monoclinic tungsten vanadium oxide W3VO8 (space group C2/m, No. 12) | WC | formation energy -2.23 eV per atom
orthorhombic ordered Sc0.6Al0.4N (space group Immm, No. 71) | r²SCAN | hole mass (harmonic mean over directions) 0.416 m_e
InGaSe2, sheet | PBE | electron affinity 4.36 eV
cubic C3GeNb4 (space group P-43m, No. 215) | r²SCAN | bulk modulus 167 GPa
monoclinic HfO4Si (space group P2_1/c, No. 14) | TASK | hole mass (harmonic mean over directions) 1.538 m_e
fluorite-type SrCl2 (space group Fm-3m), +1.5% shear strain between [110] and [001] | PBE | calculated band gap 5.23 eV [measured: unstrained SrCl2 (Fm-3m): band gap 7.5 eV]
rhombohedral niobium aluminum carbide Nb5Al2C3 (space group R-3m, No. 166) | r²SCAN | density of states within about 0.2 eV of the Fermi level 0.289 states/eV per atom
rutile O2Ti, -1.5% biaxial strain in the (001) plane | PBE | energy relative to the unstrained cell 5.550 meV/atom | mean in-plane stress, positive in tension -5.331 GPa
trigonal yttrium ytterbium aluminum oxide YYbAl2O6 (space group P-3m1, No. 164) | PBEsol | bulk modulus 191 GPa
cubic AsB | GW (G0W0@PBE) | calculated band gap 1.83 eV [measured: band gap 1.82 eV (cubic (zinc blende), single crystal, 300 K, UV-visible absorption)]
rhombohedral GeTe | LDA | lowest optical phonon at the zone centre (negative if imaginary) 88.17 cm⁻¹
zinc-blende BP | GW (G0W0@PBE) | calculated smallest direct gap 4.284 eV [measured: BP (F-43m): smallest direct gap 4.25 eV (film, photo- and electroreflectance)]
trigonal ordered Ge0.5Si0.5O2 (space group P321, No. 150), at 3 GPa | r²SCAN | mean electron effective mass 0.55 electron masses
hexagonal intermetallic RhCo (space group P-6m2, No. 187), +2% biaxial strain in the (0001) plane | MS2 | net magnetic moment 1.37 μB per atom
tetragonal CN2Nb2Ti (space group I4mm, No. 107) | MACE-MPA-0 (machine-learned potential) (remark: without LO-TO splitting) | highest zone-center phonon frequency 615 cm⁻¹
hexagonal GePt3Si2Ti3 (space group P-6, No. 174) | PBE | lattice constant a 6.500 Å | lattice constant c 3.769 Å | density 10.33 g/cm³ | mean distance to the nearest neighbour 2.519 Å | shortest distance from Ge to its first shell of neighbours 2.506 Å | longest distance from Ge to its first shell of neighbours 2.737 Å
SnPtS2Se2 (space group C2/m) | revTPSS (remark: doubtful: it includes the strain energy of another functional's geometry) | formation energy -0.38 eV per atom
SnGe9Si2 (space group P3m1) | GFN1-xTB (tight binding) | calculated band gap 0.00 eV
trigonal C2SiTa (space group P3m1, No. 156), +4.5% biaxial strain in the (0001) plane | PBE | volume 13.2 Å³ per atom
hexagonal ordered Ta0.5Nb0.5C (space group P-6, No. 174), -1.6% biaxial strain in the (0001) plane | LAK | density of states within about 0.4 eV of the Fermi level 0.404 states/eV per atom
orthorhombic ordered Sn0.5Si0.5O2 (space group Cmmm, No. 65), -1.2% biaxial strain in the (010) plane | HSEsol | calculated band gap 4.30 eV
MgPb3 (space group Pm-3m), on the lattice of MgIn3 | PBEsol (remark: without LO-TO splitting) | highest zone-center phonon frequency 174 cm⁻¹
hexagonal niobium sulfide NbS (space group P-6m2, No. 187) | PBEsol | elastic constant C13 139.0 GPa | elastic constant C33 398.3 GPa | elastic constant C44 129.2 GPa | Poisson's ratio (Hill average) 0.269 | longitudinal speed of sound in a polycrystal 7.085 km/s | transverse speed of sound in a polycrystal 3.980 km/s
trigonal ordered In0.25Ga0.75Te (space group P3m1, No. 156) | PET-OMat-S+D3(BJ) (machine-learned potential) (remark: without LO-TO splitting) | highest zone-center phonon frequency 273 cm⁻¹
rhombohedral GeLi2Se6W (space group R3, No. 146) | PET-OMat-S (machine-learned potential) | formation energy -0.45 eV per atom
cubic AlF3, -2% biaxial strain in the (001) plane | PET-MAD-S 1.6 (machine-learned potential) | volume 11.2 Å³ per atom [measured: unstrained AlF3 (R-3c): volume 10.90 Å³/atom (diffraction)]
t-HfO2, at 15 GPa | r²SCAN | calculated band gap 5.19 eV [measured: HfO2 (phase not stated) at ambient pressure: band gap 5.65 eV (300 K)]
rhombohedral potassium cadmium phosphide K4CdP2 (space group R-3m, No. 166), +2% uniaxial strain along [0001] | revPBE+D3(BJ) | energy relative to the unstrained cell 1.544 meV/atom | uniaxial stress, positive in tension 0.760 GPa
monoclinic MgMnSeTe (space group Pm, No. 6), +2% uniaxial strain along [001], other dimensions held | PBE | largest spin moment on one atom 4.637 μB
tetragonal Br3Cl3Cs2Pb2 (space group P-4m2, No. 115) | PBEsol | formation energy -1.47 eV per atom
rhombohedral cadmium tin oxide CdSnO3 (space group R32, No. 155) | LDA (remark: doubtful: it includes the strain energy of another functional's geometry) | formation energy -1.69 eV per atom
NaGaSe2, sheet | LDA | calculated band gap 0.00 eV